Task: estimate the HSE06 result for CdPbTe2 [No. 123].
Answer: theoretical energy band gap 0.00 eV

Task: estimate the HISS result for Ga2ZnAu [No. 63] (with the lattice vectors of CuZnGa2).
Answer: theoretical energy band gap 0.00 eV

Task: estimate the HSE06 result for RhPd7 [Fm-3m].
Answer: theoretical energy band gap 0.00 eV

Q: What does PBEsol give for FeBe5 [No. 216] (under uniaxial strain of -1.5% in the [001] direction)?
A: The theoretical energy band gap is 0.00 eV.

Task: estimate the B1WC result for BaGe2Te3 [No. 164].
Answer: theoretical energy band gap 1.54 eV

Q: What does HSE06 give for Al2Ga2In2SbN5 [No. 5]?
A: The theoretical energy band gap is 0.00 eV.

Task: estimate the HSE06 result for alpha-elemental tantalum ((111) in-plane biaxial strain of +1%, no out-of-plane cell relaxation).
Answer: theoretical energy band gap 0.00 eV
Experimentally, unstrained Ta (Im-3m) has a band gap of 0 eV (a metal, no gap).

Task: estimate the HSE06 result for C10HgMn2O10 [No. 2] (+3% isotropic strain within the (010) plane).
Answer: theoretical energy band gap 3.71 eV

Task: estimate the PBE0 result for La4PdO8 [Cmmm].
Answer: theoretical energy band gap 3.50 eV

Task: estimate the HSEsol result for AuOs2Y3 [No. 123].
Answer: theoretical energy band gap 0.00 eV

Task: estimate the HSE06 result for InRbAsH [No. 186].
Answer: theoretical energy band gap 1.50 eV

Task: estimate the M06 result for AuAgK2Rb2P2 [No. 6] (+0.75% isotropic strain within the (010) plane).
Answer: theoretical energy band gap 2.40 eV

Task: estimate the B1WC result for Cd6MgTe7 [No. 160].
Answer: theoretical energy band gap 1.57 eV

Task: estimate the MS2 result for Al5InAs3P3 [No. 156].
Answer: theoretical energy band gap 0.85 eV

Task: estimate the HSE06 result for CuAg2Li3 [No. 38].
Answer: theoretical energy band gap 0.00 eV

Task: estimate the HSE06 result for Y2Mg [No. 139] (with the lattice vectors of MgLa2).
Answer: theoretical energy band gap 0.00 eV

Task: estimate the r2SCAN result for BiLi2TlCl6 [No. 148] (pressure: 2 GPa).
Answer: theoretical energy band gap 3.51 eV

Q: What does HSE06+D3 give for OsHBr2Cl4 [No. 12]?
A: The theoretical energy band gap is 1.88 eV.

Task: estimate the HSE12 result for Pb2SnSiSb4 [I-4] (at 1.5 GPa).
Answer: theoretical energy band gap 0.00 eV

Q: What does HSE06+D3(BJ) give for TiHf2S5Se [No. 156] (with the lattice vectors of Hf2SnS5Se)?
A: The theoretical energy band gap is 0.96 eV.

Task: estimate the DD-r²SCANH result for SrPbSn2O6 [P4/nbm].
Answer: theoretical energy band gap 3.75 eV

Task: estimate the HSE06 result for AlCr3 [No. 223].
Answer: theoretical energy band gap 0.00 eV

Q: What does AM05 give for Li2CsBr3 [No. 115]?
A: The theoretical energy band gap is 4.65 eV.

Task: estimate the HSE06 result for TiB12 [No. 225].
Answer: theoretical energy band gap 0.00 eV